Crystal & Symmetry & Case & Theory & Remark & Result & experiment \\
\hline
cadmium hafnate (CdHfO$_3$) & R$\bar{3}$, no. 148 & biaxially strained by +1.6% in the (10$\bar{1}$0) plane & r2SCAN & without LO-TO splitting & maximum zone-center phonon frequency (no LO-TO splitting) 645 cm-1 & - \\
VRu & Cmmm & - & HSE06 & without LO-TO splitting & maximum zone-center phonon frequency (no LO-TO splitting) 286 cm-1 & - \\
Cs2PbClBr5 & I4mm & - & LDA & - & ΔH$_f$ -1.5 eV per atom & - \\
HfZr$_2$As$_4$ & I$\bar{4}$2d, no. 122 & - & PET-OMAD-S (machine-learned potential) & - & isotropic shear modulus μ (Hill approximation) 62.05 GPa; Hill Young's modulus E$_H$ 159.1 GPa; highest zone-center phonon frequency of the computed cell 214.5 cm-1; ΔH$_{mix}$ relative to Hf$_3$As$_4$ (I$\bar{4}$3d) and Zr$_3$As$_4$ (I$\bar{4}$3d) 0.290 meV per atom; Hill-averaged Poisson ratio 0.282; speed of sound (longitudinal, polycrystalline) 4.955 km s⁻¹ & - \\
Mg3Zn2Sn & P4/mmm & - & r2SCAN & - & ΔH$_f$ -0.1 eV per atom & - \\
BeCdGe$_2$As$_4$ & I$\bar{4}$, no. 82 & - & PET-OMat-S (machine-learned potential) & - & V/N 23 Å³/atom & - \\
body-centered cubic niobium metal & - & uniaxial [001] strain of +0.75% & r2SCAN & - & electronic DOS in a window of about ±0.2 eV centered on the Fermi energy 1.476 states/eV per atom; average v$_F$ 5.759 10⁵ m/s; direction-averaged Drude plasma frequency 9.254 eV; intraband plasma energy for polarisation parallel to the basal plane 9.281 eV; bare c-axis plasma frequency ω$_p$,c 9.199 eV; ⟨ρλ⟩ (orientational average) 3.968 10⁻¹⁶ Ω m² & unstrained Nb (Im-3m): plasma energy = 7.21 eV (from infrared Drude fit, optical), plasma energy = 7.91 eV (from infrared Drude fit, optical), product of resistivity and mean free path = 3.7 10⁻¹⁶ Ω m² (the empirical constant of Goodman and Kuhn) \\
InAlPSb & Pmm2, no. 25 & - & PBEsol+D3(BJ) & - & V/N 26 Å³/atom & - \\
Sc$_2$SSe$_2$ & Immm, no. 71 & biaxially strained by -1.5% in the (001) plane & MS0 & - & calculated E$_g$ 0.8 eV & - \\
LaAgCu$_4$ & F$\bar{4}$3m, no. 216 & - & LDA & - & electronic DOS in a window of about ±0.2 eV centered on the Fermi energy 0.478 states/eV per atom & - \\
CsAlTe$_2$ & C2/c, no. 15 & - & HSE06 & - & directionally averaged hole effective mass (harmonic mean) 0.965 mₑ & - \\
BeZnSn$_2$As$_4$ & I$\bar{4}$2m, no. 121 & - & ωB97X & doubtful: the k-points may have missed a band edge, or a crossing of bands & calculated E$_g$ 4.9 eV & - \\
L12 MnNi$_3$ & Pm$\bar{3}$m, no. 221 & biaxially strained by -1.6% in the (001) plane & LDA & - & magnetization M 1.0 Bohr magnetons per atom & unstrained MnNi3 (Cu3Au type, Pm-3m): saturation moment per atom = 1.1 μB (0 K, ordered) \\
TiCoCuGa & F$\bar{4}$3m, no. 216 & external pressure of 4 GPa & HSE06 & without LO-TO splitting & maximum zone-center phonon frequency (no LO-TO splitting) 274 cm-1 & - \\
SrLuAgSe3 & C2/m & - & PBEsol & doubtful & average high-frequency dielectric constant 8.286; orientationally averaged refractive index in the long-wavelength limit 2.878 & - \\
TiWInC & P6$_3$mc, no. 186 & - & LAK & - & V/N 15 Å³/atom & - \\